Compound; Symmetry; Case; experimental value; Theory; Remark; Formation energy [eV per atom]
zircon DyVO4; -; -; -; GGA-PBEsol; -; -3.0
TiSnSe4; P2/m; -; -; LDA; doubtful: it includes the strain energy of another functional's geometry; -0.7
GeBi2Te4; R-3m; 2D sheet, 1L nanosheet; -; LDA; -; -0.1
Sc4Fe3CoRh4; P2/m; -; -; GGA-PBE; -; -0.5
Ga2PAs; C2/m; -; -; PBE+D3; doubtful: it includes the strain energy of another functional's geometry; -0.3
Zr3TeS2; R32; -; -; r²SCAN; -; -1.5
InAlS3; Cm; 2D sheet, 1L nanosheet; -; PET-OMat-S+D3(BJ) (machine-learned potential); -; -0.8
InAlO3; Imma; -; -; GGA-PBE; -; -2.2
Ag6NbVO8; C2; -; -; r²SCAN; doubtful: it includes the strain energy of another functional's geometry; -1.3
Sc3V3Tl2C2; P-4m2; -; -; GGA-PBE; -; -0.3
Ta4NbVN6; P-6; -; -; rev-vdW-DF2; doubtful: it includes the strain energy of another functional's geometry; -1.3
InAl4Sb5; R3m; -; -; GGA-PBE; -; -0.1
chalcopyrite AgGaSe2; I-42d; -; formation enthalpy = -239.4 kJ/mol (298 K, EMF); r²SCAN; -; -0.5
Sn2Ge3Se2Te3; Cm; -; -; GGA-PBEsol; -; -0.2
ZrTiO4; I41/a; -; ZrTiO4 (alloy, Pbcn): formation enthalpy = -2024 kJ/mol (298.15 K, oxide-melt solution calorimetry); GGA-PBE; doubtful: it includes the strain energy of another functional's geometry; -3.2
SnPb3Se2Te2; I4/mmm; -; -; SevenNet-l3i5 (machine-learned potential); -; -0.4
Mn9Ag2IrN3; P-3m1; -; -; GGA-PBE; -; -0.2
IrRhAl2; P4/mmm; -; -; PET-OMat-S (machine-learned potential); -; -1.0
InGaSb2; Cm; -; -; r²SCAN; -; 0.0
Sr5Sb3O12; P-1; -; -; SevenNet-0 (machine-learned potential); -; -2.3
MnP-type NiSi; Pnma; -; formation enthalpy = -85.3 kJ/mol (298 K); GGA-PBE; -; -0.5
Ta2NbC3; R32; -; -; GGA-PBEsol; -; -0.2
In5P2As2Sb; I-4m2; -; -; LDA; -; -0.2
Bi2ScAlO6; I4/m; -; -; GGA-PBEsol; -; -2.3
Ta5AuS; F-43m; -; -; MACE-MPA-0 (machine-learned potential); -; -0.3
BiSc3Se2Te4; -; 2D sheet; -; GGA-PBE; -; -1.1
HfZrGe2Si2N8; Pm; -; -; PET-OMat-S+D3(BJ) (machine-learned potential); -; -0.9
TaNb2Sb; Ama2; -; -; MACE-MPA-0 (machine-learned potential); -; -0.2
Fe3Ni2; R-3m; -; -; GGA-PBEsol; doubtful: it includes the strain energy of another functional's geometry; 0.1
α-CdSO4; Pmn21; -; formation enthalpy = -1.62 eV/atom (298 K); PW91; doubtful: it includes the strain energy of another functional's geometry; -1.4
Bi2BrCl5; -; 2D sheet; -; MS2; doubtful: it includes the strain energy of another functional's geometry; -1.0
CuInSTe; I212121; -; -; r²SCAN; doubtful: it includes the strain energy of another functional's geometry; -0.5